Calculations on trigonal SnGeSi2Se8 (P3) with MACE-MPA-0 (machine-learned potential) yield a volume per atom of 39.4 A^3/atom.
Calculations on monoclinic ordered NbAs0.25P0.75 (Cm) with DFT-PBEsol yield a volume per atom of 15.9 A^3/atom.
Calculations on Sr2HfRuO6 (I4/m) (+2.4% uniaxial strain along [110]) with DFT-PBE yield a volume per atom of 13.3 A^3/atom.
With DFT-PBE, we obtain for orthorhombic SnAl2 (Immm) ((010) in-plane biaxial strain of +1.6%) a volume per atom of 21.1 A^3/atom.
With SevenNet-0 (machine-learned potential), we obtain for tetragonal Sc3InGaN5 (I4mm) (-0.5% [001] uniaxial strain) a volume per atom of 11.4 A^3/atom.
With DFT-PBEsol, we obtain for tetragonal Pb2HfTiO6 (P4mm) (remark: doubtful) a volume per atom of 13.3 A^3/atom.
Calculations on trigonal SiGe5 (P3m1) with DFT-PBE yield a volume per atom of 23.2 A^3/atom.
Calculations on tetragonal TbHf3FeZn11 (P4mm) with DFT-PBE yield a volume per atom of 17.0 A^3/atom.
With DFT-PBEsol, we obtain for Mo2Co3Ni3 (Pmmm) a volume per atom of 11.3 A^3/atom.
With DFT-PBE, we obtain for rhombohedral Ca3La3CdPb (R-3m) a volume per atom of 34.3 A^3/atom.
With MACE-MPA-0 (machine-learned potential), we obtain for CuPt-ordered InP0.5As0.5 ((0001) in-plane biaxial strain of -1%) a volume per atom of 27.7 A^3/atom.
Calculations on thortveitite-type indium germanate with PET-MAD-S 1.6 (machine-learned potential) yield a volume per atom of 13.0 A^3/atom. In the lab, In2Ge2O7 (C2/m) shows a volume of 12.73 Å³/atom (300 K, diffraction).
Calculations on B1 beryllium oxide with MACE-MPA-0 (machine-learned potential) yield a volume per atom of 6.1 A^3/atom. In the lab, BeO (P63mc) shows a volume of 6.90 Å³/atom (diffraction).
With DFT (r2SCAN), we obtain for orthorhombic Cd2SbTaAs4 (Pmm2) a volume per atom of 28.4 A^3/atom.
Calculations on simple cubic germanium with DFT (r2SCAN) yield a volume per atom of 19.2 A^3/atom. In experiments on Ge (Fd-3m), the volume is 22.63 Å³/atom (diffraction).
Calculations on monoclinic K6Si2O7 (P21/c) (at 16 gigapascals) with DFT (r2SCAN) yield a volume per atom of 13.8 A^3/atom. Experimentally, K6Si2O7 (P21/c) at ambient pressure has a volume of 17.05 Å³/atom (diffraction).
With DFT-PBEsol, we obtain for SrCo2P2 (I4/mmm) a volume per atom of 15.8 A^3/atom. When it is measured, the volume is 16.71 Å³/atom (diffraction).
Calculations on tetragonal Ba122 ((001) in-plane biaxial strain of -1.5%) with DFT-PBE (remark: doubtful) yield a volume per atom of 19.6 A^3/atom. As measured, unstrained BaFe2As2 (I4/mmm) has a volume of 20.43 Å³/atom (293 K, diffraction).
Calculations on monoclinic ordered GeS0.4Se0.6 (C2/m) (at 0.5 gigapascals) with DFT (r2SCAN) yield a volume per atom of 20.9 A^3/atom.
Calculations on orthorhombic WSnS4 (Cmmm) with DFT-PBEsol yield a volume per atom of 20.9 A^3/atom.
With DFT (r2SCAN), we obtain for hexagonal ordered Ge0.5Si0.5O2 (P63) (at 6 gigapascals) a volume per atom of 14.7 A^3/atom.
Calculations on TiCu (Amm2) (-2% uniaxial strain along [100]) with DFT (LDA) yield a volume per atom of 13.4 A^3/atom. As measured, unstrained TiCu (P4/mmm) has a volume of 14.08 Å³/atom (diffraction).
Calculations on tetragonal Bi2RuFeO6 (P4/mmm) (at 8 gigapascals) with PET-OMat-S (machine-learned potential) yield a volume per atom of 11.5 A^3/atom.
With DFT-PBE, we obtain for tetragonal K2PbSnBr6 (P4/mmm) (at 2 gigapascals) a volume per atom of 38.1 A^3/atom.